Computed values

formula; space group; case; functional; remark; result; experimental value
TlYS2; #166; neutral Cu interstitial, supercell size: 28 atoms; DFT-PBEsol; -; "calculated widest band gap in the vicinity of the Fermi level 1.292 eV; calculated occupied-unoccupied gap 0.000 eV"; -
ZrTiS3Se; #156; Hf atom occupying a Zr lattice site, 1-in-4 replacement; PBE0; -; "calculated widest band gap in the vicinity of the Fermi level 1.386 eV; calculated occupied-unoccupied gap 1.386 eV"; -
MgCd2Se3; #156; As atom occupying a Se lattice site (site 2 of 6), 1-in-18 replacement; DFT-PBE; doubtful: the moment doesn't fit the electron count, so bands are partly filled on this k-mesh; "calculated widest band gap in the vicinity of the Fermi level 0.634 eV; calculated occupied-unoccupied gap 0.000 eV"; -
Ba3SrTa2O9; #164; neutral O-site vacancy (6-fold site), supercell size: 30 atoms; DFT (LDA); -; "calculated widest band gap in the vicinity of the Fermi level 2.426 eV; calculated occupied-unoccupied gap 0.098 eV"; -
orthorhombic MgSiN2; #33; neutral Si-site vacancy, supercell size: 32 atoms; DFT (r2SCAN); -; "calculated widest band gap in the vicinity of the Fermi level 2.882 eV; calculated occupied-unoccupied gap 0.362 eV"; undoped MgSiN2 (Pna21): band gap 5.6 eV (X-ray emission and absorption)
CaMgF4; #109; Al atom occupying a Ca lattice site, 1-in-4 replacement; DFT (r2SCAN); -; "calculated widest band gap in the vicinity of the Fermi level 6.628 eV; calculated occupied-unoccupied gap 0.000 eV"; -
W2Mo2S3Se5; #156; -; PBE+D3(BJ); -; "calculated widest band gap in the vicinity of the Fermi level 0.508 eV; calculated occupied-unoccupied gap 0.508 eV"; -
cinnabar HgTe; -; neutral Te-site vacancy, 24-atom simulation cell, +2.25% equibiaxial strain parallel to (0001); hybrid DFT (HSE06); -; "calculated widest band gap in the vicinity of the Fermi level 1.221 eV; calculated occupied-unoccupied gap 1.221 eV"; undoped HgTe (F-43m): band gap 0 eV (a semimetal, at an unstated temperature)
Zn6STe5; #115; -; hybrid DFT (HSE06); -; "calculated widest band gap in the vicinity of the Fermi level 2.036 eV; calculated occupied-unoccupied gap 2.036 eV"; -
Hf3ZrO8; #121; -; DFT (LDA); -; "calculated widest band gap in the vicinity of the Fermi level 4.281 eV; calculated occupied-unoccupied gap 4.281 eV"; -
Zn2InAl3O8; Cm; Cu substituting for Zn (site 2 of 2), 1 in 4; r2SCAN+D3(BJ)-ATM; -; "calculated widest band gap in the vicinity of the Fermi level 1.254 eV; calculated occupied-unoccupied gap 0.200 eV"; -
cotunnite-type PbF2; -; In atom occupying a Pb lattice site, 1-in-8 replacement; DFT-PBEsol; -; "calculated widest band gap in the vicinity of the Fermi level 2.225 eV; calculated occupied-unoccupied gap 0.325 eV"; undoped PbF2 (cubic, Fm-3m): band gap 5.0 eV
Ba2ZrSnO6; #225; Cl atom occupying an O lattice site, 1-in-24 replacement; r2SCAN+rVV10; -; "calculated widest band gap in the vicinity of the Fermi level 3.476 eV; calculated occupied-unoccupied gap 0.000 eV"; undoped BaZr0.5Sn0.5O3 (alloy, Pm-3m): band gap 4.2 eV (UV-vis diffuse reflectance at room temperature)
antifluorite Li2Se; Fm-3m; -; hybrid DFT (HSE06); -; "calculated widest band gap in the vicinity of the Fermi level 3.815 eV; calculated occupied-unoccupied gap 3.815 eV"; -
β-cristobalite SiO2; #122; Ga atom occupying a Si lattice site, +1% (001) epitaxial strain, dopant fraction 1/8; hybrid DFT (HSE06); -; "calculated widest band gap in the vicinity of the Fermi level 6.480 eV; calculated occupied-unoccupied gap 0.000 eV; net spin magnetisation per cell 1 μB; highest spin magnetic moment among all atomic sites 0.173 μB"; undoped SiO2 (quartz, P3121): band gap 9.0 eV (approximate)
KYF4; #166; Na atom occupying a K lattice site, 1-in-4 replacement; PBE0@PBE; -; "calculated widest band gap in the vicinity of the Fermi level 9.924 eV; calculated occupied-unoccupied gap 9.924 eV"; -